First-principles data

When hexagonal Ge2 Ir3 La1 [P6/mmm] is calculated with DFT-r2SCAN, the lowest Γ-point phonon frequency excluding acoustic modes (imaginary reported as negative) is 49.23 1/cm.
We ran GFN1-xTB (tight binding) on a sheet of molybdenum(IV) selenide (uniaxially strained in-plane by +1.2%, normal to a shortest lattice vector) and found that its lowest Γ-point phonon frequency excluding acoustic modes (imaginary reported as negative) is 138.2 1/cm.
When cubic Pd1 Pt1 V6 [Pm-3] is calculated with MACE-MPA-0 (machine-learned potential), the lowest Γ-point phonon frequency excluding acoustic modes (imaginary reported as negative) is 84.42 1/cm.
When hexagonal F5 Si1 Y3 [P-62m] is calculated with PET-MAD-S 1.6 (machine-learned potential), the lowest Γ-point phonon frequency excluding acoustic modes (imaginary reported as negative) is 74.28 1/cm.
When orthorhombic ordered Hf0.5Zr0.5O2 [Cmmm] ((001)-plane biaxial strain: +1.5%) is calculated with DFT-PBE, the lowest Γ-point phonon frequency excluding acoustic modes (imaginary reported as negative) is 106.5 1/cm, the average high-frequency dielectric constant is 4.847 and the zero-frequency electronic refractive index (directional average) is 2.202.
We ran PET-OMAD-S+D3(BJ) (machine-learned potential) on tetragonal ordered CdSe0.5Te0.5 [P-4m2] ((001)-plane biaxial strain: -2.4%) and found that its lowest Γ-point phonon frequency excluding acoustic modes (imaginary reported as negative) is 26.70 1/cm.
When Al3PAs2 [Imm2] is calculated with PET-OMAD-S (machine-learned potential), the lowest Γ-point phonon frequency excluding acoustic modes (imaginary reported as negative) is 86.90 1/cm.
We ran DFT-PBE on wurtzite boron nitride (at a pressure of 2 GPa) and found that its lowest Γ-point phonon frequency excluding acoustic modes (imaginary reported as negative) is 474.9 1/cm, its average high-frequency dielectric constant is 4.550, its zero-frequency electronic refractive index (directional average) is 2.133 and its optical birefringence (extraordinary minus ordinary) is 0.037. In the lab, BN (F-43m) at ambient pressure shows an electronic permittivity of 4.46 and a refractive index of 2.1 (300 K, infrared). In the lab, BN (hexagonal layered (hBN), P63/mmc) at ambient pressure shows a size of the birefringence of 0.9 (single crystal, at 250 nm, optically negative, imaging spectroscopic ellipsometry).
We ran PET-OMat-S (machine-learned potential) on rock-salt lanthanum monophosphide ((001)-plane biaxial strain: +2.4%) and found that its lowest Γ-point phonon frequency excluding acoustic modes (imaginary reported as negative) is 101.7 1/cm.
We ran DFT-PBE on rhombohedral Ti1 W4 [R-3m] and found that its lowest Γ-point phonon frequency excluding acoustic modes (imaginary reported as negative) is 154.7 1/cm.
When rhombohedral KNbO3 [R3m] (+0.5% uniaxial strain along [11-20]) is calculated with DFT-PBE, the lowest Γ-point phonon frequency excluding acoustic modes (imaginary reported as negative) is 172.3 1/cm, the average high-frequency dielectric constant is 5.120 and the zero-frequency electronic refractive index (directional average) is 2.263. In experiments on unstrained KNbO3 (Amm2), the electronic permittivity is 4.69 and the refractive index is 2.33 (at 633 nm).
When orthorhombic ordered Ge0.125Si0.875 [Pmm2] (+1.5% shear deformation between [100] and [010]) is calculated with DFT-PBEsol, the lowest Γ-point phonon frequency excluding acoustic modes (imaginary reported as negative) is 102.8 1/cm.